DFT results

compound & symmetry & case & theory & result & experiment \\
\hline
SrPb2(BO3)2 & P-3 & (0001) surface & r2SCAN+rVV10 & electron affinity at the semilocal level 1.62 eV; semilocal ionisation potential IP = E_vac − EV 5.15 eV & - \\
GaAl3N4 & Pm & - & r2SCAN+rVV10 & bulk modulus B0 210 GPa & - \\
Tl2MgSnSe4 & I-42m & - & r2SCAN+rVV10 & ΔEf -0.73 eV/atom & - \\
InBa2O3F & #129 & - & hybrid DFT (HSE06) & net magnetization 0.00 Bohr magnetons per atom & - \\
Hf2ZrO & Cc & (021) surface & r2SCAN+rVV10 & surface energy 2.17 J/m^2 & - \\
Ga3Ni4Mn & #166 & - & DFT (r2SCAN) & root-mean-square band velocity at EF 5.34 10⁵ m/s; plasma energy along the a direction 5.73 eV; ħω_p,b 5.73 eV; plasma frequency along the c axis 3.95 eV & - \\
AlZr4C3 & #194 & start: r²SCAN & G0W0@r2SCAN & G0W0 quasiparticle weight at the Fermi level (r2SCAN starting point) 0.72; G0W0 band narrowing at the Fermi level (r2SCAN starting point) -3 %; G0W0 occupied bandwidth (r2SCAN starting point) 6.98 eV & - \\
Ag3InP2O8 & #12 & - & DFT (r2SCAN) & ρ 5.90 g/cm³; energy above the convex hull of competing phases 5 meV/atom; cohesion energy 4.56 eV/atom & - \\
V6O13 & #8 & - & r2SCAN+U & shear modulus G 72 GPa; E-modulus 190 GPa & - \\
NiSr6Na2 & #225 & - & DFT (r2SCAN) & ρ 2.48 g/cm³; energy above the convex hull of competing phases 31 meV/atom; cohesion energy 1.93 eV/atom; electronic DOS g(EF) 0.67 per eV per atom & - \\
Ni2PdSb6 & P-31m & - & r2SCAN+rVV10 & ρ 8.04 g/cm³; energy above the convex hull of competing phases 23 meV/atom; cohesion energy 3.66 eV/atom; electronic DOS g(EF) 0.34 per eV per atom & - \\
scheelite-type VLuO4 & #88 & - & hybrid DFT (HSE06) & calculated E_gap 4.17 eV & VLuO4 (I41/amd): band gap = 3.79 eV (normal-incidence reflectance maximum) \\
ZnTl2GeTe4 & #121 & (100) surface & r2SCAN+rVV10 & surface energy 0.33 J/m^2 & - \\
CdMgO2 & #122 & - & DFT (r2SCAN) & bulk modulus B0 115 GPa & - \\
Sr4Ca3HgCo4P8O32 & #1 & - & r2SCAN+U & ΔEf -2.70 eV/atom & - \\
Mg6GaSn2 & P-62m & - & DFT (r2SCAN) & ρ 3.75 g/cm³; energy above the convex hull of competing phases 45 meV/atom; cohesion energy 2.35 eV/atom; electronic DOS g(EF) 0.22 per eV per atom & - \\